Crystal  Space group  Case  Functional  Remark  Result  observed
CaF2-type NiSi2  -  -  PET-OMAD-S (machine-learned potential)  -  G_VRH 49.39 GPa; Hill Young's modulus EH 134.0 GPa; C11 215.9 GPa; C12 125.4 GPa; C44 52.35 GPa; ν_VRH 0.356  -
KTaO3  Pm-3m  +2.4% uniaxial strain along [001]  vdW-DF-C09  -  total energy per atom referenced to zero strain 9.140 meV atom⁻¹; applied uniaxial stress (σ > 0 for tension) 9.345 GPa  -
Cd3Ga3Te2SeI3  P31m  -  optB88-vdW  -  cell volume per atom 33 Å³ per atom  -
zinc-blende MgSe  F-43m, #216  -0.75% (110) biaxial strain  r2SCAN meta-GGA  -  total energy per atom referenced to zero strain 0.795 meV atom⁻¹; mean in-plane stress σ∥ (positive = tensile) -0.629 GPa  -
Pb2Hg2Zn3Te7  R3m  -  SOGGA  -  hole effective mass (harmonic mean over directions) 0.440 m_0  -
MoTaNbC3  P4mm, #99  -  r2SCAN meta-GGA  -  ρ_calc 10.29 g/cm3; mean nearest-neighbour (NN) spacing 2.193 Å; lattice constant a 3.137 Å; lattice constant c 13.30 Å; mean bond length between the Mo site and its 6 nearest neighbours 2.209 Å  -
TaTi3CN  Imm2  -  OFR2  doubtful: it includes the strain energy of another functional's geometry  formation energy -1.0 eV per atom  -
θ-Al2Cu  I4/mcm, #140  -  r2SCAN meta-GGA  -  lattice constant a 5.992 Å; lattice constant c 4.813 Å; ρ_calc 4.517 g/cm3; mean nearest-neighbour (NN) spacing 2.505 Å  a = 6.052, c = 4.878 Å (tetragonal), density 4.36 g/cm³ (θ)
RbH2PO3S  Cm, #8  -  HSE06 hybrid DFT  -  mean bond length between the Rb site and its 5 nearest neighbours 3.134 Å  -
Mg4Ga4PN3  I4mm, #107  -  r2SCAN meta-GGA  -  formation energy -0.4 eV per atom  -
HgCd3S3Se  R3m  on the lattice of HgZn3S3Se  DFT (PBEsol)  without LO-TO splitting  top zone-centre optical mode 372 cm-1  -
SrPtCuZn  R3m  -  r2SCAN+SOC  -  theoretical E_gap 0.0 eV  -
ordered Hf0.75Ti0.25Ir  Imm2, #44  -1% (100) biaxial strain  MACE-MPA-0 (machine-learned potential)  without LO-TO splitting  top zone-centre optical mode 223 cm-1  -
Ba3Sc4O9  R-3, #148  +3% (11-20) biaxial strain  DFT (PBEsol)  without LO-TO splitting  top zone-centre optical mode 676 cm-1  -
NiZnAl  Pmmm, #47  -  r2SCAN meta-GGA  -  theoretical E_gap 0.0 eV  -
HfReSn2S8  C2/m  -  DFT-LDA  -  electronic density of states near the Fermi level (within about 0.4 eV) 0.484 states/eV per atom  -
Ti3Sn2S5Se5  P3m1, #156  under 4 GPa  r2SCAN+D3(BJ)  -  cell volume per atom 20 Å³ per atom  -
Cu2IrHg  P4/mmm, #123  -  HSE06 hybrid DFT  -  theoretical E_gap 0.0 eV  -
Li2TlRhO4  P2/m, #10  -  r2SCAN meta-GGA  -  formation energy -1.3 eV per atom  -
SrLaAg2P2  P-3m1  -  DFT-LDA  doubtful: it includes the strain energy of another functional's geometry  formation energy -0.8 eV per atom  -
AgCd2GaS4  I-42m, #121  -  r2SCAN meta-GGA  -  lattice constant a 5.828 Å; lattice constant c 11.04 Å; ρ_calc 4.701 g/cm3; mean nearest-neighbour (NN) spacing 2.385 Å; average nearest-neighbor distance around S (CN = 4) 2.485 Å  AgCd2GaS4 (orthorhombic): density 4.726 g/cm³ (X-ray density from lattice parameters)
HfNbCu  P4/nmm, #129  -  DFT (PBEsol)  -  ρ_calc 11.10 g/cm3; mean nearest-neighbour (NN) spacing 2.710 Å; lattice constant a 3.293 Å; lattice constant c 9.244 Å; mean bond length between the Nb site and its 14 nearest neighbours 3.035 Å  -
ZnGa2SiAsP3  Cm  -  r2SCAN meta-GGA  -  cell volume per atom 20 Å³ per atom  -
Ba3SrTa2O9  P-3m1, #164  +1% (0001) biaxial strain  DFT (PBEsol)  -  lowest Γ-point phonon frequency excluding acoustic modes (imaginary reported as negative) -110.7 cm-1; mean electronic dielectric constant ε∞ 4.471; directionally averaged long-wavelength refractive index 2.114; birefringence n∥ − n⊥ relative to the optic axis -0.072  -
SrMoO4  C2/c, #15  -  MACE-MPA-0 (machine-learned potential)  -  cell volume per atom 15 Å³ per atom  SrMoO4 (I41/a): volume 14.55 Å³/atom (diffraction)
CdAl2Se3Te  P1  -  BEEF-vdW  -  me* 0.18 m_0  -
SrCaAgAs  F-43m, #216  -  HSE06 hybrid DFT  -  formation energy -0.7 eV per atom  -
InAl2NAs2  P3m1, #156  -1.5% (0001) biaxial strain  r2SCAN meta-GGA  -  lattice strain Δd/d0 of the (0001) planes 0.761 %  -
CaAl2Se4  I-4, #82  -  DFT (PBEsol)  -  static relative permittivity 11  -
Ca4BiSe2I  I4/mmm  on the lattice of Ca4BiTe2I  HSE06 hybrid DFT  -  theoretical lowest direct band-gap energy E_dir 2.119 eV  -
GaNbO4  I-4  -1% uniaxial strain along [110]  WC  -  total energy per atom referenced to zero strain 0.101 meV atom⁻¹; applied uniaxial stress (σ > 0 for tension) -0.108 GPa  -
ordered In0.5Al1.5NAs  Cm, #8  -  MACE-MPA-0 (machine-learned potential)  doubtful: it relaxed to a cell whose proportions differ from the given one's by over 8%  θD from elastic constants 277.3 K  -